Simulation summary

Task: estimate the DFT-r2SCAN result for VMoGe2Si2 (space group F222) (on the lattice of TiMoGe2Si2).
Answer: electronic DOS in a window of about ±0.2 eV centered on the Fermi energy 0.553 states/eV per atom

Task: estimate the DFT-PBE result for Al$_2$PSb (space group P4/mmm).
Answer: electronic DOS in a window of about ±0.2 eV centered on the Fermi energy 0.528 states/eV per atom

Task: estimate the LDA (VWN) result for BaPd$_2$P$_2$ (space group P4/mmm) (remark: doubtful).
Answer: electronic DOS in a window of about ±0.2 eV centered on the Fermi energy 0.332 states/eV per atom

Q: What does DFT (LDA) give for MnPd (space group Pm$\bar{3}$m) (remark: not the ground state)?
A: The electronic DOS in a window of about ±0.2 eV centered on the Fermi energy is 0.685 states/eV per atom, the mean Fermi velocity ⟨v$_F$⟩ is 5.043 10⁵ m/s, the DOS spin polarization near E$_F$ is -49.56 % and the largest local spin magnetic moment μ$_{spin}$ is 3.709 μB.
As measured, MnPd (P4/mmm) has an ordered moment of 4.4 μB (for Mn, neutron diffraction).

Task: estimate the DFT-PBE result for TiMoCr2C2 (space group P4mm).
Answer: electronic DOS in a window of about ±0.2 eV centered on the Fermi energy 0.630 states/eV per atom

Task: estimate the DFT-PBEsol result for RuNi (space group P4/mmm).
Answer: electronic DOS in a window of about ±0.2 eV centered on the Fermi energy 1.355 states/eV per atom and mean Fermi velocity ⟨v$_F$⟩ 3.751 10⁵ m/s

Task: estimate the DFT (LDA) result for MgCdTe$_2$ (space group P4/mmm) (-1.5% axial strain along [001] at fixed cross-section).
Answer: electronic DOS in a window of about ±0.2 eV centered on the Fermi energy 0.268 states/eV per atom, mean Fermi velocity ⟨v$_F$⟩ 4.869 10⁵ m/s, elastic strain energy 2.023 meV per atom and applied uniaxial stress (σ > 0 for tension) -1.714 GPa

Task: estimate the DFT-PBE result for TiMoSi$_4$ (space group F222).
Answer: electronic DOS in a window of about ±0.2 eV centered on the Fermi energy 0.358 states/eV per atom

Q: What does DFT-PBE give for PdIn (space group Pm-3m) (at 2.5 GPa)?
A: The electronic DOS in a window of about ±0.2 eV centered on the Fermi energy is 0.378 states/eV per atom and the mean Fermi velocity ⟨v$_F$⟩ is 9.787 10⁵ m/s.

Task: estimate the DFT-PBE result for In$_2$PSb (space group R$\bar{3}$m) (at the lattice parameters of In$_2$AsSb).
Answer: electronic DOS in a window of about ±0.2 eV centered on the Fermi energy 0.547 states/eV per atom and mean Fermi velocity ⟨v$_F$⟩ 7.252 10⁵ m/s

Q: What does LAK give for LiMoN2 (space group R-3m)?
A: The electronic DOS in a window of about ±0.2 eV centered on the Fermi energy is 0.502 states/eV per atom and the mean Fermi velocity ⟨v$_F$⟩ is 3.784 10⁵ m/s.

Q: What does DFT-r2SCAN give for B2 LuAu?
A: The electronic DOS in a window of about ±0.2 eV centered on the Fermi energy is 0.463 states/eV per atom and the mean Fermi velocity ⟨v$_F$⟩ is 7.726 10⁵ m/s.

Q: What does DFT-PBEsol give for MnNbO$_4$ (space group Cmmm) (at 15 GPa)?
A: The electronic DOS in a window of about ±0.2 eV centered on the Fermi energy is 0.447 states/eV per atom, the DOS spin polarization near E$_F$ is -65.58 % and the largest local spin magnetic moment μ$_{spin}$ is 2.417 μB.

Q: What does DFT-PBE give for delta′-Ti2N (space group I41/amd) (+1.6% biaxial strain in the (001) plane, other dimensions held)?
A: The electronic DOS in a window of about ±0.2 eV centered on the Fermi energy is 0.471 states/eV per atom, the elastic strain energy is 9.323 meV per atom and the mean in-plane stress σ$_∥$ (positive = tensile) is 7.185 GPa.

Task: estimate the WC result for Li$_2$InHg (space group Fm$\bar{3}$m) (at 2 GPa).
Answer: electronic DOS in a window of about ±0.2 eV centered on the Fermi energy 0.276 states/eV per atom

Task: estimate the DFT-PBEsol result for LaYCu2Sb4 (space group P4mm) (+1.2% biaxial strain in the (110) plane).
Answer: electronic DOS in a window of about ±0.2 eV centered on the Fermi energy 0.307 states/eV per atom and mean in-plane stress σ$_∥$ (positive = tensile) 1.812 GPa

Task: estimate the DFT-PBE result for TaCd$_3$ (space group Pm$\bar{3}$m).
Answer: electronic DOS in a window of about ±0.2 eV centered on the Fermi energy 0.393 states/eV per atom and mean Fermi velocity ⟨v$_F$⟩ 5.114 10⁵ m/s

Q: What does DFT-r2SCAN give for ZrN (space group P6$_3$/mmc)?
A: The electronic DOS in a window of about ±0.2 eV centered on the Fermi energy is 0.317 states/eV per atom and the mean Fermi velocity ⟨v$_F$⟩ is 4.877 10⁵ m/s.

Q: What does DFT-PBE give for MnBi (space group P6$_3$/mmc) ((11$\bar{2}$0) plane strained biaxially by -1.5%)?
A: The electronic DOS in a window of about ±0.2 eV centered on the Fermi energy is 0.473 states/eV per atom, the mean Fermi velocity ⟨v$_F$⟩ is 5.216 10⁵ m/s, the DOS spin polarization near E$_F$ is -4.09 %, the largest local spin magnetic moment μ$_{spin}$ is 3.649 μB, the elastic strain energy is 2.118 meV per atom and the mean in-plane stress σ$_∥$ (positive = tensile) is -1.092 GPa.
Experimentally, MnBi (P63/mmc) has an ordered moment of 3.9 μB (for Mn, at 5 K, by neutron diffraction, on a single crystal).

Q: What does optB88-vdW give for Mo$_2$Si (space group I4/mcm)?
A: The electronic DOS in a window of about ±0.2 eV centered on the Fermi energy is 0.780 states/eV per atom.

Q: What does DFT-PBE give for LiZn3 (space group P63/mmc)?
A: The electronic DOS in a window of about ±0.2 eV centered on the Fermi energy is 0.259 states/eV per atom.

Q: What does DFT-PBEsol give for TiWSi4 (space group Amm2)?
A: The electronic DOS in a window of about ±0.2 eV centered on the Fermi energy is 0.529 states/eV per atom.

Q: What does r2SCAN+D3(BJ) give for ScIn$_2$Sb$_2$As (space group P$\bar{6}$m2) (remark: doubtful)?
A: The electronic DOS in a window of about ±0.2 eV centered on the Fermi energy is 0.055 states/eV per atom.

Q: What does DFT-r2SCAN give for ScCu$_2$ (space group I4/mmm)?
A: The electronic DOS in a window of about ±0.2 eV centered on the Fermi energy is 0.360 states/eV per atom and the mean Fermi velocity ⟨v$_F$⟩ is 5.333 10⁵ m/s.